Computed values

[PBE+D3(BJ)] germanium disulfide-II: mean atomic volume = 23.1 Å³/atom [lab value: volume = 22.88 Å³/atom (diffraction)]